{"compound": "NbPO5", "space_group": "P4/nmm", "system": "Hf_Nb, sublattice concentration 1/4", "method": "DFT-PBE", "computed widest gap in the density of states around EF [eV]": 3.035, "computed energy gap between occupied and unoccupied states [eV]": 0.000}
{"compound": "WMo3S5Se3", "space_group": "P3m1", "method": "PBE+D3(BJ)", "computed widest gap in the density of states around EF [eV]": 0.568, "computed energy gap between occupied and unoccupied states [eV]": 0.568}
{"compound": "WSeS", "space_group": "P-6m2", "method": "PBE0", "computed widest gap in the density of states around EF [eV]": 1.728, "computed energy gap between occupied and unoccupied states [eV]": 1.728, "experimental value": "WSeS (P3m1): optical gap 1.89 eV (film, 1 layer, 4 K, reflectance contrast and photoluminescence)"}
{"compound": "Ga3InAl2Sb6", "space_group": "Cm", "method": "r²SCAN+D4", "computed widest gap in the density of states around EF [eV]": 0.388, "computed energy gap between occupied and unoccupied states [eV]": 0.388}
{"compound": "Ga2InSc3N6", "space_group": "Cm", "method": "r²SCAN0", "computed widest gap in the density of states around EF [eV]": 3.601, "computed energy gap between occupied and unoccupied states [eV]": 3.601}
{"compound": "Li2SbNbO6", "space_group": "R3", "method": "HSE06@PBE", "computed widest gap in the density of states around EF [eV]": 4.675, "computed energy gap between occupied and unoccupied states [eV]": 4.675}
{"compound": "GeSi11", "space_group": "C2", "method": "hybrid DFT (HSE06)", "computed widest gap in the density of states around EF [eV]": 1.268, "computed energy gap between occupied and unoccupied states [eV]": 1.268}
{"compound": "Mg2TiGeO6", "space_group": "R3", "system": "Ta substituting for Ti, 1 in 4", "method": "DFT (r2SCAN)", "computed widest gap in the density of states around EF [eV]": 4.150, "computed energy gap between occupied and unoccupied states [eV]": 0.000}
{"compound": "GaAl2N3", "space_group": "Cmc21", "method": "LAK", "computed widest gap in the density of states around EF [eV]": 4.021, "computed energy gap between occupied and unoccupied states [eV]": 4.021, "experimental value": "GaAl2N3 (alloy, P63mc): band gap 4.87 eV (film, optical transmittance and reflectance)"}
{"compound": "β-Ge3N4", "space_group": "P63/m", "system": "neutral V_Ge, 28-atom supercell", "method": "DFT-PBEsol", "remark": "doubtful", "computed widest gap in the density of states around EF [eV]": 1.317}
{"compound": "Mg6SeSTe4", "space_group": "C2/m", "system": "neutral Mg vacancy (site 1 of 2), 36-atom cell", "method": "DFT (r2SCAN)", "computed widest gap in the density of states around EF [eV]": 1.070, "computed energy gap between occupied and unoccupied states [eV]": 0.000}
{"compound": "SbSI", "space_group": "Pnma", "method": "rSCAN", "computed widest gap in the density of states around EF [eV]": 1.828, "computed energy gap between occupied and unoccupied states [eV]": 1.828, "experimental value": "band gap 1.9 eV (powder, room-temperature diffuse reflectance)"}